First-principles data

sinoite (disilicon dinitride oxide); PBEsol; cell volume per atom 12.0 A^3/atom [experiment: volume = 11.70 Å³/atom (diffraction)]